DFT results

formula & space group & system & functional & V/N [A^3/atom] & measured \\
\hline
hexagonal close-packed Ti & - & - & AM05 & 17 & volume 17.66 Å³/atom (diffraction) \\
cubic Co$_3$NiAl$_4$ & Im$\bar{3}$m & - & PET-OMat-S (machine-learned potential) & 12 & - \\
ZnSiN2 & P3m1 & +1% biaxial strain in the (0001) plane & PBEsol+U & 10 & - \\
In & I4/mmm & +2.4% uniaxial strain along [100] & DFT (r2SCAN) & 26 & unstrained In (I4/mmm): volume 25.49 Å³/atom (diffraction) \\